crystal	symmetry	system	measured	theory	remark	computed band gap [eV]
Y6InBiO2	Fm-3m	+1% uniaxial strain along [110]	-	r2SCAN meta-GGA	-	0.00
Cs2CaCl2I2	I4/mmm	-	-	HSE06 hybrid DFT	-	5.41
ZnAu2GeS4	I-42m, tetragonal	-	-	r2SCAN meta-GGA	doubtful: the gap is so narrow that the bands may be crossed or inverted	0.03
Hf3Rh intermetallic	Fm-3m, cubic	same cell size and shape as Nb3Rh	-	DFT (PBEsol)	-	0.00
gold indium lead antimonide (Au2In2PbSb)	R3m, rhombohedral	-	-	DFT (PBEsol)	-	0.00
silver mercury zirconium telluride (Ag2HgZrTe4)	I-42m, tetragonal	-	-	DFT-LDA	-	0.18
cadmium tungsten nitride (Cd3WN4)	I-42m, tetragonal	-	-	DFT (PBEsol)	-	0.96
rock-salt YN	Fm-3m	-1.5% uniaxial strain along [001]	unstrained YN (Fm-3m): band gap 1.5 eV	HISS	-	1.52
hafnium indium sulfide (HfInS)	P4/nmm, tetragonal	-	-	DFT (PBEsol)	-	0.00
chalcopyrite zinc tin phosphide	-	biaxially strained by -1% in the (001) plane	unstrained ZnSnP2 (I-42d): band gap 1.45 eV (298 K)	HSE06 hybrid DFT	-	1.76
Ga2SSe2	Cm	-	-	DFT-LDA	-	0.40
Ti2ZrVGe2	P-4m2	-	-	HSE12s+SOC	-	0.00
YAgO2	C2/m	-	-	r²SCAN+D3(BJ)-ATM	-	2.88
Y2O3	R-3c	-	Y2O3 (cubic bixbyite, Ia-3): optical gap 5.71 eV (powder, diffuse reflectance)	DFT (PBEsol)	-	4.40
calcium scandium tin oxide (CaSc2SnO6)	R3, rhombohedral	-	-	MGGAC	-	4.65
BaMgAl intermetallic	I4/mmm, tetragonal	-	-	HSEsol	-	0.00
barium lanthanum tantalum oxide (Ba2LaTaO6)	Fm-3m, cubic	-	-	MN15-L	-	4.21
HfSc3Ga4Sb4	I4mm	-	-	HISS	-	0.00
LaScIn2O6	R-3	+0.8% uniaxial strain along [11-20]	-	HSE06 hybrid DFT	-	4.37
V3Cu2 intermetallic	I4/mmm, tetragonal	under 4 GPa pressure	-	HSE06 hybrid DFT	-	0.00
AcF2I	P-3m1	-2.4% uniaxial strain along [1-100], other dimensions held	-	HSE06+D3(BJ)	-	5.21
ilmenite-type zinc metatitanate	-	-	band gap 3.1 eV	r²SCAN+rVV10	-	3.47
strontium lithium phosphide (SrLi4P2)	R-3m, rhombohedral	-	-	HISS	-	1.96
hafnium cobalt copper silicide (HfCoCuSi2)	I-4m2, tetragonal	same cell size and shape as HfRhCuSi2	-	r²SCAN+rVV10	-	0.00